TiAl3-type Pd₃Tl
functional: r2SCAN meta-GGA
mean atomic volume: 16.6 Å³ per atom
experiment: volume 16.11 Å³/atom (diffraction)

Zr4Ni3Rh in Pmm2
functional: r2SCAN meta-GGA
mean atomic volume: 17.0 Å³ per atom

TaPtTe₅ in Pmma, orthorhombic
functional: r2SCAN+D4
mean atomic volume: 29.9 Å³ per atom

SrCaB₅O₉Cl·H₂O in P1, triclinic
functional: HSE06 hybrid DFT
mean atomic volume: 10.5 Å³ per atom
experiment: volume 10.34 Å³/atom (diffraction)

ZrMoMn in Imma
functional: r2SCAN meta-GGA
mean atomic volume: 16.9 Å³ per atom

CrB-type SrGe in Cmcm
functional: r2SCAN meta-GGA
mean atomic volume: 28.8 Å³ per atom
experiment: volume 28.46 Å³/atom (diffraction)

Rb₄HgSe₃ in Cc, monoclinic
functional: r2SCAN+rVV10
mean atomic volume: 36.9 Å³ per atom

Sc2SCl2 in R-3m
functional: r2SCAN meta-GGA
mean atomic volume: 21.4 Å³ per atom

LaZn₃Ge in Cmcm, orthorhombic
functional: r2SCAN meta-GGA
mean atomic volume: 19.2 Å³ per atom

Mn2Fe3Ga3 in Cm
functional: r2SCAN meta-GGA
mean atomic volume: 13.1 Å³ per atom

Sr2Mn2O5 in Pbam
functional: r2SCAN+U+rVV10
mean atomic volume: 12.4 Å³ per atom
experiment: volume 12.58 Å³/atom (diffraction)

Y₂Au₂Sn in P4₂/mnm, tetragonal
functional: r2SCAN+rVV10
mean atomic volume: 23.0 Å³ per atom